First-principles data

DFT (PBEsol) predicts that the (112̄0) facet of rhombohedral KO₃I (space group R3m) (film 6.2 angstroms in thickness) has an E_vac − E_VBM of 6.17 eV.
DFT (r2SCAN) predicts that the (110) facet of SnCo₂Zr₂ (space group Cmmm) (film 3.7 angstroms in thickness) has a theoretical energy band gap of 0.00 eV.
hybrid DFT (HSE06) gives the (010) facet of HgCu₂GeS₃Te (space group Cm) (film 4.0 angstroms in thickness) a ⟨dNN⟩ of 2.333 Å, a film thickness t from the outermost nuclear positions of 3.518 Å and a minimum interatomic distance of 2.220 Å.
DFT-LDA gives Al₄Ni₂IrRu (space group R3̄m) a density of states within about 0.2 eV of the Fermi energy of 0.528 states/eV per atom.
optB88-vdW gives a sheet of RhPoBr (space group C2/m) (3 layers) an EA of 4.35 eV.
When UO3 (P-3m1) is measured, the band gap is 2.26 eV (film, UV-vis spectroscopy). PBEsol+U gives the (101̄0) facet of α-UO₃ (space group P3̄m1) (film 19.5 angstroms in thickness) (remark: doubtful) a theoretical energy band gap of 1.99 eV.
DFT (r2SCAN) gives La substituting for Ca in CaPtSiGe2 (space group I4mm) (10% La) (remark: doubtful: the k-mesh, or the interpolation on it, may be too coarse) a lattice constant a of 4.403 Å and a cell parameter along the c axis of 9.832 Å.
DFT-LDA gives the (100) surface of U2Co2Sn (space group P4/mbm) (7.2 Å film) a density of states within about 0.2 eV of the Fermi energy of 2.218 states/eV per atom, a spin polarisation of the electronic states near the Fermi level of 40.85 % and a largest on-site spin moment of 2.096 μB.
DFT (r2SCAN) predicts that the (100) surface of TiAgAl2 (space group I-4m2) (5.8 Å film) has a work function φ of 4.08 eV.
optB88-vdW gives Au substituting for Ta in LaTaO4 (space group Cmc21) (1 in 4) (remark: doubtful: it includes the strain energy of another functional's geometry) an energy of substitution of 12.36 eV.
HISS gives a two-dimensional crystal of Mo₂SSe₂Te (space group Cm) (3 layers thick) (remark: doubtful) an E_vac − E_VBM of 4.86 eV.
r²SCAN+SOC gives a neutral Hf vacancy (VHf) (15-fold site) in RuHf₂Si₂ (space group C2/m) (30-atom supercell, referenced to the pure elements) (remark: doubtful: it includes the strain energy of another functional's geometry) an E_form of 4.11 eV.
MS-B86bl gives the (100) facet of ZnGeO₃ (space group Pnma) (film 5.1 angstroms in thickness) an E_vac − E_VBM of 6.16 eV.
r²SCAN+D3(BJ) gives the (010) surface of Ti2Al (space group Pnma) (9.0 Å film) a surface energy γ of 2.45 J/m².
HSEsol gives the (10-10) surface of Mg3Ir2CuIn3 (space group P-62m) (19.8 Å film) (remark: doubtful: it includes the strain energy of another functional's geometry) a surface energy γ of 1.47 J/m².
DFT (PBEsol) predicts that the (112̄0) facet of Cu₂Ni₃Ru₂ (space group R3̄m) (film 5.2 angstroms in thickness) has a density of states within about 0.2 eV of the Fermi energy of 1.474 states/eV per atom, a spin polarisation of the electronic states near the Fermi level of -50.79 % and a largest on-site spin moment of 0.754 μB.
DFT (r2SCAN) gives a neutral Se antisite on the Sb site (SeSb) in In₃SbSe₂ (space group I4/mmm) (30-atom supercell, referenced to the pure elements) an E_form of -0.77 eV.
MACE-MPA-0 (machine-learned potential) gives Mg₂SrSb₂O₈ (space group P3̄) an atomic volume of 17.9 Å³ per atom.
HSE06+D3(BJ) predicts that an I dopant on a Se site (ISe) (3-fold site) in As₂SSe₂ (space group C2/m) (1 out of 12) (remark: doubtful: it includes the strain energy of another functional's geometry) has an energy of substitution of 0.34 eV.
BEEF-vdW predicts that B2 InY has a density of states within about 0.4 eV of the Fermi energy of 0.615 states/eV per atom.
DFT-LDA gives CaMgPt2Al2 (space group P-3m1) a density of states within about 0.2 eV of the Fermi energy of 0.402 states/eV per atom.
HSE12s predicts that Ag2ZnSiS2Se2 (space group P1) has a theoretical energy band gap of 1.99 eV.
r²SCAN+rVV10 predicts that a two-dimensional crystal of Nb₂MnS₆ (space group C2/m) (2 layers thick) (remark: not the ground state) has a work function φ of 5.95 eV.
DFT-LDA predicts that a neutral Zn-on-Ge antisite in ZnInGeN3 (space group P21) (36-atom cell) (remark: doubtful: the moment doesn't fit the electron count, so bands are partly filled on this k-mesh) has a theoretical largest gap near EF of 0.700 eV and a theoretical energy gap between occupied and unoccupied states of 0.000 eV.
DFT (PBEsol) predicts that the (010) facet of WYN₃ (space group Pmc2₁) (film 17.7 angstroms in thickness) has a surface energy γ of 1.08 J/m².
DFT (r2SCAN) predicts that IrV₂WO₈ (space group Imm2) (remark: doubtful) has an atomic volume of 10.5 Å³ per atom.
DFT (PBEsol) predicts that Ni₂RhFe (space group I4/mmm) has a lowest zone-centre optic mode frequency (negative when imaginary) of 186.8 cm^-1.
DFT (PBEsol) gives the (100) facet of Zr₂HfCa₃N₆ (space group C2/m) (film 14.1 angstroms in thickness) a surface energy γ of 1.06 J/m².
DFT (PBEsol) gives the (010) facet of Bi₂FeF₈ (space group C2/m) (film 7.3 angstroms in thickness) a magnetic moment per atom of 0.36 μ_B/atom.
DFT (PBEsol) predicts that Al₃ZnLi₂Ni₃Sc₃ (space group Imm2) has a formation energy of -0.47 eV/atom.
DFT (r2SCAN) gives a neutral Ga vacancy (VGa) (4-fold site) in Ga₃AuBa₂Ge₄ (space group P4̄m2) (simulation box of 30 atoms) a density of states within about 0.4 eV of the Fermi energy of 0.322 states/eV per atom.
DFT-LDA gives the (101) surface of HfVAu4 (space group P4/mmm) (12.8 Å film) a magnetic moment per atom of 0.37 μ_B/atom.